At the DFT (PBEsol) level, MgZn2-type Mn2Th shows a density of states within about 0.4 eV of the Fermi level of 1.304 states/eV per atom, a spin polarisation near the Fermi level of -4.78 % and a largest spin moment on one atom of 1.705 μB. According to DFT (PBEsol), a 2D slab of PtSSe (remark: doubtful) has an electron affinity of 4.80 eV. Measurements on TaP (I41md) find a band gap of 0 eV (metallic, no gap). According to DFT (PBEsol), TaP (tantalum phosphide) in P6_3/mmc, no. 194 has a calculated band gap of 0.00 eV. At the DFT (LDA) level, dolomite-type BaB2TiO6 (+3% [0001] uniaxial strain) shows a calculated smallest direct gap of 2.681 eV. At the MACE-MPA-0 (machine-learned potential) level, Pb2SnTiO6 (lead tin titanium oxide) in P4/mmm, no. 123 shows an elastic constant C44 of 80.19 GPa. At the LAK level, Gd2SbO2 in I4/mmm (on the lattice of Gd2BiO2) shows a density of states within about 0.2 eV of the Fermi level of 0.140 states/eV per atom, a spin polarisation near the Fermi level of -1.81 % and a largest spin moment on one atom of 6.712 μB. At the DFT (PBE) level, ScGa2AlO6 in R3 (+1% uniaxial strain along [11-20]) shows a lattice constant a of 5.091 Å, a lattice constant c of 13.56 Å, a density of 5.000 g/cm³, a mean distance to the nearest neighbour of 1.942 Å, a shortest distance from O to its first shell of neighbours of 1.903 Å and a longest distance from O to its first shell of neighbours of 2.211 Å. At the DFT (PBEsol) level, Co2HgCd in Fm-3m (remark: not the ground state) shows a calculated band gap of 0.00 eV. According to DFT (PBEsol), HfTiGe2O8 in Pm (+2.4% uniaxial strain along [010]) (remark: doubtful) has a hole mass (harmonic mean over directions) of 3.485 m_e. At the DFT (PBEsol) level, Ti3HfSi2Ge2 in Pm, no. 6 (+1% [100] uniaxial strain) shows a density of states within about 0.2 eV of the Fermi level of 0.288 states/eV per atom, an energy relative to the unstrained cell of 1.021 meV/atom and a uniaxial stress, positive in tension of 2.450 GPa. At the DFT (r2SCAN) level, GaCuSSe in Cc, no. 9 shows a mean electron mass of 0.10 m_e. At the hybrid DFT (HSE06) level, Sc2BiFeO6 (scandium bismuth iron oxide) in Cm, no. 8 (under biaxial strain of +2% in the (001) plane) shows a largest spin moment on one atom of 4.106 μB. According to DFT (PBEsol), Zr3TaC4 (zirconium tantalum carbide) in Pm-3m, no. 221 has a density of states within about 0.2 eV of the Fermi level of 0.207 states/eV per atom, a shear modulus (Hill average) of 190.7 GPa, a Young's modulus (Hill average) of 460.6 GPa, an elastic constant C11 of 555.2 GPa, an elastic constant C12 of 116.2 GPa and an elastic constant C44 of 173.6 GPa. According to vdW-DF-C09, Pt3Ni3Pb2 in P-4m2 (remark: doubtful) has a density of states within about 0.2 eV of the Fermi level of 0.386 states/eV per atom. According to PBE0@PBE, InGa2N3 (indium gallium nitride) in R3, no. 146 (under biaxial strain of -2.4% in the (0001) plane) has a calculated band gap of 2.44 eV. According to MACE-MPA-0 (machine-learned potential), ZrCo3B2 (zirconium cobalt boride) in P6/mmm, no. 191 has an energy of formation of -0.57 eV/atom. According to DFT (LDA), BiSbTe3 in C2/m, no. 12 (ordered, space group C2/m, 56% unlike pairs) (remark: doubtful: it includes the strain energy of another functional's geometry) has an energy of formation of -0.16 eV/atom. According to r2SCAN+rVV10, NiPt7Ge2Si6 in Pm, no. 6 has a density of states within about 0.4 eV of the Fermi level of 0.245 states/eV per atom. At the DFT (PBE) level, a 2D slab of ScSbSeTe2 (remark: doubtful) shows an electron affinity of 3.57 eV. At the DFT (PBEsol) level, La5Pb3C (lanthanum lead carbide) in P6_3/mcm, no. 193 (remark: without LO-TO splitting) shows a top optical phonon of 447 cm-1. According to r2SCAN+rVV10, MoW3S2Se6 in P3m1, no. 156 has a calculated smallest direct gap of 1.346 eV. At the PET-MAD-S 1.6 (machine-learned potential) level, BaSrHf2O6 (barium strontium hafnium oxide) in P4/mmm, no. 123 (under biaxial strain of -0.8% in the (001) plane) shows a volume of 14.1 Å³/atom. At the DFT (LDA) level, Ga3AlN2P2 in Cm (-0.8% uniaxial strain along [010]) shows a density of states within about 0.2 eV of the Fermi level of 0.038 states/eV per atom, an energy relative to the unstrained cell of 0.615 meV/atom and a uniaxial stress, positive in tension of -1.457 GPa. According to PBE+D3(BJ), Ti2CS2 in I4/mmm, no. 139 (under biaxial strain of -0.5% in the (001) plane) (remark: doubtful) has a density of states within about 0.2 eV of the Fermi level of 0.245 states/eV per atom. According to DFT (r2SCAN), TiAu2 intermetallic in I4/mmm, no. 139 has a lowest optical phonon at the zone centre (negative if imaginary) of 116.2 cm⁻¹. At the MACE-MPA-0 (machine-learned potential) level, GaScGeSiO7 in P1, no. 1 (under biaxial strain of -3% in the (001) plane) shows a volume of 11.3 Å³/atom. At the MACE-MPA-0 (machine-learned potential) level, Ba4PbHf5O15 in P4/mmm shows a shear modulus (Hill average) of 93.95 GPa, a Young's modulus (Hill average) of 236.5 GPa, an elastic constant C11 of 304.7 GPa, an elastic constant C12 of 93.71 GPa, an elastic constant C13 of 91.68 GPa and an elastic constant C33 of 304.6 GPa. According to DFT (PBE), Co4HfNbSi4 (cobalt hafnium niobium silicide) in Cmmm, no. 65 has a volume of 13.1 Å³/atom. According to DFT (PBE), AlBN2 in P3m1, no. 156 (under biaxial strain of -1.5% in the (0001) plane) has an energy relative to the unstrained cell of 7.119 meV/atom and a mean in-plane stress, positive in tension of -9.151 GPa. At the DFT (LDA) level, ordered WSe0.5Te1.5 in P-3m1, no. 164 shows a calculated band gap of 0.52 eV. According to DFT (LDA), a 2D slab of BiSbSe3 (biaxially strained in plane by +1%) has an ionization energy of 5.74 eV. At the DFT (PBEsol) level, Ba2ZrPbO6 (barium zirconium lead oxide) in P4/mmm, no. 123 (under biaxial strain of -1.5% in the (001) plane) (remark: doubtful: the gap is so narrow that the bands may be inverted) shows a mean electron mass of 0.16 m_e.